{"compound": "LuSc(BO3)2", "space_group": "R-3c", "method": "DFT (PBE)", "volume [Å^3/atom]": 10.9}
{"compound": "Heusler Ru2TiAl", "space_group": "Fm-3m", "method": "DFT (r2SCAN)", "volume [Å^3/atom]": 13.9}
{"compound": "tetragonal Mg2Zr2Nb", "space_group": "I4/mmm", "method": "DFT (r2SCAN)", "volume [Å^3/atom]": 22.0}
{"compound": "monoclinic Cs4P2O7", "space_group": "Cm", "method": "DFT (r2SCAN)", "volume [Å^3/atom]": 20.4}
{"compound": "trigonal Mg5CdS6", "space_group": "P3m1", "method": "r²SCANh", "volume [Å^3/atom]": 23.1}
{"compound": "triclinic Cs2Mg3Nb2S9", "space_group": "P1", "method": "DFT (r2SCAN)", "volume [Å^3/atom]": 31.2}
{"compound": "cubic Zr3H4", "space_group": "Fd-3m", "method": "DFT (r2SCAN)", "volume [Å^3/atom]": 11.7}
{"compound": "tetragonal Rb3Mo2NBr6", "space_group": "I4/mmm", "method": "r²SCAN+U+rVV10", "volume [Å^3/atom]": 32.0}
{"compound": "trigonal Lu2YPt2", "space_group": "P3m1", "method": "DFT (r2SCAN)", "volume [Å^3/atom]": 23.5}
{"compound": "hexagonal SrRu3B2", "space_group": "P6/mmm", "method": "DFT (r2SCAN)", "volume [Å^3/atom]": 13.7}
{"compound": "Hf2NbO5N", "space_group": "Cc", "method": "hybrid DFT (HSE06)", "volume [Å^3/atom]": 11.3}
{"compound": "cubic neodymium monosulfide", "space_group": "Fm-3m", "experiment": "volume 23.16 Å³/atom (diffraction)", "method": "DFT (PBE)", "volume [Å^3/atom]": 23.9}
{"compound": "trigonal SrFeBe2H8", "space_group": "P-3m1", "method": "DFT (r2SCAN)", "volume [Å^3/atom]": 7.5}
{"compound": "tetragonal Cs2AgCuCl6", "space_group": "I4/mmm", "method": "hybrid DFT (HSE06)", "volume [Å^3/atom]": 29.5}
{"compound": "orthorhombic Ni5ZnGaGe", "space_group": "Pmm2", "method": "DFT (r2SCAN)", "volume [Å^3/atom]": 11.4}
{"compound": "monoclinic K2TcO3", "space_group": "C2/m", "method": "DFT (r2SCAN)", "volume [Å^3/atom]": 14.2}